Calculations on ZnNb2 [P4/nmm] with r2SCAN+SOC yield a mean atomic volume of 17.0 Å^3/atom.
With GFN1-xTB (tight binding), we obtain for AlB4N5 [Imm2] (-1% biaxial strain in the (001) plane) a mean atomic volume of 6.8 Å^3/atom.
Calculations on L12 Pd3Pt with SCAN yield a mean atomic volume of 14.7 Å^3/atom.
With PET-MAD-S 1.6+D3(BJ) (machine-learned potential), we obtain for Al2BP2As [P3m1] (+0.5% biaxial strain in the (0001) plane) a mean atomic volume of 18.2 Å^3/atom.
Calculations on ordered Zn0.5Hg0.5Te [Pmn21] (at 1 GPa) with HISS yield a mean atomic volume of 30.8 Å^3/atom.
Calculations on Al2PBi [Pmc21] with r2SCAN yield a mean atomic volume of 25.7 Å^3/atom.
Calculations on SbTeSe4 [P2/m] with LDA yield a mean atomic volume of 24.9 Å^3/atom.
With HSE06+D3(BJ), we obtain for HfH2S2 [C2/m] a mean atomic volume of 18.3 Å^3/atom.
Calculations on Y2S2Te [Immm] with PBEsol yield a mean atomic volume of 29.2 Å^3/atom.
With r2SCAN+rVV10, we obtain for AlAgSiTe4 [I-4] a mean atomic volume of 30.3 Å^3/atom.
Calculations on AlGa3PAs3 [Pmm2] (+1% biaxial strain in the (001) plane) with PBEsol yield a mean atomic volume of 22.3 Å^3/atom.
With PBEsol, we obtain for Zr2RuSi2 [Immm] (+0.5% uniaxial strain along [001]) a mean atomic volume of 16.5 Å^3/atom.
With r2SCAN, we obtain for Cd2Hg2SnS5 [Imm2] a mean atomic volume of 27.2 Å^3/atom.
With PET-MAD-S 1.6 (machine-learned potential), we obtain for rock-salt cadmium selenide (+2.4% biaxial strain in the (110) plane) a mean atomic volume of 23.6 Å^3/atom. In experiments on unstrained CdSe (P63mc), the volume is 28.05 Å³/atom (diffraction).
Calculations on V5ZrO3 [P31m] with PET-OMat-S (machine-learned potential) yield a mean atomic volume of 13.9 Å^3/atom.
Calculations on Zn3Cd3SeTe5 [P3m1] (+2% uniaxial strain along [0001]) with r2SCAN yield a mean atomic volume of 31.1 Å^3/atom.
Calculations on rock-salt YP [Fm-3m] with LDA yield a mean atomic volume of 21.4 Å^3/atom. In experiments on it, the volume is 22.57 Å³/atom (diffraction).
With r2SCAN, we obtain for PtMo2Nb [P4/mmm] a mean atomic volume of 16.0 Å^3/atom.
With PBEsol, we obtain for CuSnAs [P63mc] a mean atomic volume of 21.9 Å^3/atom.
With MACE-MPA-0+D3(BJ) (machine-learned potential), we obtain for Zn2WO4 [C2/c] a mean atomic volume of 13.7 Å^3/atom.
Calculations on Tl4HgCd3Cl4 [I-42m] (+2.4% biaxial strain in the (001) plane) with PBEsol yield a mean atomic volume of 28.5 Å^3/atom.
With r2SCAN, we obtain for Nb4N5 [I4/m] (-0.8% biaxial strain in the (001) plane) a mean atomic volume of 11.1 Å^3/atom. As measured, unstrained Nb4N5 (I4/m) has a volume of 11.28 Å³/atom (diffraction).
Calculations on BaLaCoSe4 [I4mm] with AM05 yield a mean atomic volume of 24.8 Å^3/atom.
With r2SCAN+D3(BJ), we obtain for In3Te4 [R-3m] (-1% biaxial strain in the (0001) plane) a mean atomic volume of 30.7 Å^3/atom.
Calculations on Cd3Hg3S2Se4 [P3m1] with r2SCAN yield a mean atomic volume of 28.0 Å^3/atom.
Calculations on YScN2 [P4/nmm] with PBEsol yield a mean atomic volume of 12.8 Å^3/atom.
With optB88-vdW, we obtain for Mg3PbSeTe3 [Pmm2] a mean atomic volume of 35.9 Å^3/atom.
With HSE12s, we obtain for Al2ZnTi3 [Cmmm] a mean atomic volume of 15.9 Å^3/atom.
With MACE-MPA-0 (machine-learned potential), we obtain for CuMgP [P4/nmm] a mean atomic volume of 15.2 Å^3/atom.
With r2SCAN, we obtain for RuGe2 [C2/m] a mean atomic volume of 15.6 Å^3/atom.
With HSE06, we obtain for ZnCd3STe3 [Amm2] a mean atomic volume of 31.1 Å^3/atom.
With PET-OMat-S (machine-learned potential), we obtain for strontium disilicide (SrSi2) [P-3m1] a mean atomic volume of 23.6 Å^3/atom. As measured, SrSi2 (P4132) has a volume of 23.26 Å³/atom (diffraction).